First-principles data

Compound, Symmetry, System, Theory, Remark, Result, experimental value
α-WO₃, P4/nmm, "Pt on the W site (Pt_W), 1 out of 8", PBEsol, doubtful: the cell isn't fully relaxed, total spin magnetic moment of the cell 1.788 μB; maximum spin magnetic moment on a single atom 0.443 μB, -
orthorhombic Mg-Sc compound Mg₅Sc₃, Cmmm, "Ta on the Sc site (Ta_Sc) (14-fold site), 1 out of 12", HSE06, -, energy of substitution 1.73 eV, -
SiTe, Cmc21, "sheet, 1 layer", HISS+SOC, -, computed Eg (direct) 1.425 eV, -
wolframite-type MgMoO₄, P2/c, "Sn on the Mg site (Sn_Mg), 1 out of 4", PET-OMAD-S+D3(BJ) (machine-learned potential), -, energy of substitution 3.90 eV, -
UB₂O₆, -, nanosheet, HSE06, -, electron affinity 4.33 eV, -
tetragonal Zr₃GeO₈, I-42m, "Pt on the Ge site (Pt_Ge), 1 out of 4", HSE06, -, computed maximum bandgap in the neighbourhood of the Fermi energy 3.531 eV; computed E_LUMO − E_HOMO 3.531 eV, -
(1 0 0) orthorhombic La₃B₂N₄ surface, Immm, slab thickness = 5.4 Å, PBEsol, "doubtful: the cells may differ in a second way, such as a distortion that only some of them made, so their differences needn't come from the stated change", D(E) averaged from about 0.2 eV below to about 0.2 eV above EF 0.383 states/eV per atom, -
wurtzite-derived MgGeN₂, -, "Sn on the Ge site (Sn_Ge), 1 out of 8", HSE06, -, computed maximum bandgap in the neighbourhood of the Fermi energy 3.837 eV; computed E_LUMO − E_HOMO 3.837 eV, "MgGeN2 (Pna21): band gap = 4.28 eV (film, optical transmittance)"
monoclinic Ba₂HfTe₄ (barium hafnium telluride), P2₁/m, "neutral Hf vacancy defect (Vac_Hf), cell size N_atoms = 28", TASK, -, computed maximum bandgap in the neighbourhood of the Fermi energy 1.294 eV; computed E_LUMO − E_HOMO 0.000 eV, -
hexagonal Sc₃Sb₂Te, P6₃/mmc, "neutral antisite Te on the Sc sublattice (Te_Sc) (next to 6 Sb), 48-atom host supercell, chemical potentials taken from the elemental phases", MS-B86bl, doubtful: it includes the strain energy of another functional's geometry, defect formation enthalpy ΔHf 4.51 eV, -
rhombohedral Ti₄NbCN₄, R-3m, -, HSE06, -, D(E) averaged from about 0.4 eV below to about 0.4 eV above EF 0.295 states/eV per atom, -
tetragonal V-Mo compound V₅Mo₃, P4/mmm, -, vdW-DF3-opt1, -, D(E) averaged from about 0.4 eV below to about 0.4 eV above EF 1.106 states/eV per atom, -
orthorhombic In₂Ga₆As₂Bi₅Sb, Fmm2, -, r2SCAN, -, theoretical density 6.651 g/cm^3; average nearest-neighbour interatomic distance 2.663 angstrom; lattice parameter a 8.816 angstrom; lattice parameter b 8.833 angstrom; lattice constant c 25.19 angstrom; average distance from Sb to its 4 nearest neighbors 2.735 angstrom, -
hexagonal Sr₃CoC₃N₃, P6₃/m, -, r²SCAN+rVV10, -, harmonic mean of the directional hole effective masses 3.287 m_0, -
Zn4HfSnO8, P2/m, "neutral H interstitial, 28-atom cell, from the pure elements", MS-PBEl, doubtful: it includes the strain energy of another functional's geometry, defect formation enthalpy ΔHf 0.86 eV, -
rhombohedral ordered BaSe₀.₅Te₀.₅, R-3m, -, HSE06, -, computed bandgap 2.42 eV, -